Simulation summary

r²SCAN+rVV10 run on Ba2IrNiO6 (Fm-3m, cubic), (001) in-plane biaxial strain of +1% finished: largest spin moment on one atom = 1.762 μB, energy relative to the unstrained cell = 1.877 meV/atom, mean in-plane stress, positive in tension = 2.299 GPa
r²SCAN run on CdSnS2 (C2/m), -2.4% biaxial strain in the (001) plane finished: lattice constant a = 12.86 Å, lattice constant b = 3.896 Å, lattice constant c = 7.097 Å, density = 5.603 g/cm³, mean distance to the nearest neighbour = 2.725 Å, shortest distance from Sn to its first shell of neighbours = 2.788 Å
r²SCAN run on YTi2N3 (P-3m1, trigonal), in the YHf2N3 lattice (remark: without LO-TO splitting) finished: highest zone-center phonon = 466 cm⁻¹
PET-OMat-S (machine-learned potential) run on LaRuSi3 (I4mm, tetragonal) finished: formation energy = -0.70 eV per atom
PET-OMAD-S (machine-learned potential) run on Ta3NbV2C6 (P3m1) (remark: without LO-TO splitting) finished: highest zone-center phonon = 697 cm⁻¹
AM05 run on rock salt TiC (Fm-3m, cubic), +0.75% [001] uniaxial strain finished: resistivity times mean free path, ρλ (in the basal plane) = 23.95 10⁻¹⁶ Ω m², resistivity times mean free path, ρλ (along c) = 23.68 10⁻¹⁶ Ω m², energy relative to the unstrained cell = 0.802 meV/atom, uniaxial stress, positive in tension = 3.600 GPa
HSE06 run on In2S (Cmcm, orthorhombic) finished: volume = 24.9 Å³ per atom
PBEsol run on Föppl-structure LiO, (10-10) in-plane biaxial strain of -0.8% finished: lowest optical phonon at the zone centre (negative if imaginary) = 132.1 cm⁻¹, mean lattice thermal conductivity at 300 K = 6.499 W/(m K), lattice thermal conductivity across the c axis at 300 K = 7.130 W/(m K), lattice thermal conductivity along the c axis at 300 K = 5.238 W/(m K), mean lattice thermal conductivity at 300 K with a single isotope of each element = 6.563 W/(m K)
HSE06 run on Pt2Cu5Ag (I4/mmm, tetragonal) finished: density of states within about 0.4 eV of the Fermi level = 0.236 states/eV per atom, highest zone-centre vibration of the computed cell = 238.9 cm⁻¹
PET-OMAD-S (machine-learned potential) run on Sr2MgAg (P4mm) finished: elastic constant C44 = 12.81 GPa, Poisson's ratio (Hill average) = 0.250, longitudinal speed of sound in a polycrystal = 3.201 km/s, transverse speed of sound in a polycrystal = 1.847 km/s, elastic Debye temperature = 191.7 K
LDA run on RhCuAl6 (Cmmm, orthorhombic) finished: density of states within about 0.2 eV of the Fermi level = 0.384 states/eV per atom
LDA run on Cd4Te3Se (Amm2, orthorhombic) finished: calculated smallest direct gap = 0.275 eV
LDA run on Ti2W5 (R-3m, rhombohedral) finished: calculated band gap = 0.00 eV
MS1 run on FrYTe2 (P63/mmc) (remark: doubtful: it includes the strain energy of another functional's geometry) finished: formation energy = -1.48 eV per atom
TASK run on Ba2CuNiO4 (C2/m, monoclinic), -3% (001) biaxial strain, out-of-plane dimension fixed finished: magnetic moment = 0.12 μB per atom
LDA run on Mo (Im-3m, cubic) finished: density of states within about 0.2 eV of the Fermi level = 0.642 states/eV per atom, mean Fermi velocity = 7.777 10⁵ m/s, Drude plasma energy (mean over directions) = 8.646 eV, resistivity times mean free path, ρλ (mean over directions) = 6.017 10⁻¹⁶ Ω m²; vs experiment: plasma energy = 7.46 eV (by Drude fit to optical constants); Mo (Im-3m): product of resistivity and mean free path = 6.2 10⁻¹⁶ Ω m² (film, 295 K, by Fuchs' model, Fuchs-Sondheimer fit of resistivity against thickness)
PBEsol run on cubic AlN (F-43m, cubic), -1% [111] uniaxial strain finished: energy relative to the unstrained cell = 1.389 meV/atom, uniaxial stress, positive in tension = -4.166 GPa
SevenNet-0 (machine-learned potential) run on ZnIn2SeS3 (Cm, monoclinic) finished: shear modulus (Hill average) = 15.76 GPa, Young's modulus (Hill average) = 40.31 GPa, Poisson's ratio (Hill average) = 0.279, longitudinal speed of sound in a polycrystal = 3.473 km/s, transverse speed of sound in a polycrystal = 1.924 km/s, elastic Debye temperature = 214.8 K
r²SCAN run on In2Al2N3Sb (Cm, monoclinic) finished: formation energy = -0.27 eV per atom
PBEsol on HSE06 bands+SOC run on ZnHfN2 (I-42d, tetragonal) finished: electron mobility at 300 K (mean over directions) = 196.5 cm²/(V s), electron mobility at 300 K (in the basal plane) = 197.7 cm²/(V s), electron mobility at 300 K (along c) = 194.0 cm²/(V s), hole mobility at 300 K (mean over directions) = 23.64 cm²/(V s), hole mobility at 300 K (in the basal plane) = 22.70 cm²/(V s), hole mobility at 300 K (along c) = 25.52 cm²/(V s)
r²SCAN run on HfAlC2 (P4/mmm) finished: formation energy = -0.21 eV per atom
PBEsol run on Mg2Cd2HgTe5 (R3m, rhombohedral), -3.6% (0001) biaxial strain, out-of-plane dimension fixed (remark: without LO-TO splitting) finished: highest zone-center phonon = 297 cm⁻¹
LC-ωPBE run on RbScGeBr3Cl3 (P1) finished: calculated smallest direct gap = 9.172 eV
r²SCAN+rVV10 run on H3OI (R3m, rhombohedral) (remark: doubtful: it relaxed to a cell whose proportions differ from the given one's by over 8%) finished: volume = 15.7 Å³ per atom
HSE06 run on W2Al (I4/mcm, tetragonal) finished: density of states within about 0.4 eV of the Fermi level = 0.408 states/eV per atom, highest zone-centre vibration of the computed cell = 556.9 cm⁻¹
rVV10 run on SrTiPt2Ga (I-4m2) finished: density of states within about 0.2 eV of the Fermi level = 1.044 states/eV per atom
r²SCAN run on Cu2GaAlS4 (I-4, tetragonal) (remark: doubtful) finished: mean lattice thermal conductivity at 300 K = 7.872 W/(m K), lattice thermal conductivity across the c axis at 300 K = 7.668 W/(m K), mean lattice thermal conductivity at 300 K with a single isotope of each element = 7.901 W/(m K)
PBEsol run on CdAs2 (I4122, tetragonal), -0.8% [110] uniaxial strain finished: calculated band gap = 0.21 eV; vs experiment: unstrained CdAs2 (I4122): band gap = 1.0 eV (approximate value, crystalline)
LDA run on CaZnGa2Si (Imm2, orthorhombic) (remark: doubtful: it includes the strain energy of another functional's geometry) finished: formation energy = -0.35 eV per atom
HSE06 run on BaPt2Cu3 (P6/mmm) finished: calculated band gap = 0.00 eV
HSE06 run on SrPbTi2SnO8 (Cm, monoclinic), in the SrCaTi2SnO8 lattice finished: calculated smallest direct gap = 3.309 eV
vdW-DF3-opt1 run on Cu2ScAlSe4 (I-42m), +1.5% biaxial strain in the (001) plane, other dimensions held finished: energy relative to the unstrained cell = 4.023 meV/atom, mean in-plane stress, positive in tension = 2.196 GPa